Calculated properties

At the PBEsol level, YTaSi2 in Pmc21, No. 26 shows a computed energy gap of 0.0 eV.

At the HSE06 level, an atomically thin sheet of CuScAsCl in R3m, No. 160 (thickness of 2 layers) shows a computed energy gap of 0.0 eV.

At the PBEsol level, CsKPtCl3Br3 in R3m shows a computed energy gap of 1.4 eV.

In the lab, bulk PbBr2 (Pnma) shows an optical gap of 3.97 eV (8 K, polarized reflectance). According to LDA, an atomically thin sheet of PbBr2 in P63mc, No. 186 (1 layer thick) has a computed energy gap of 2.6 eV.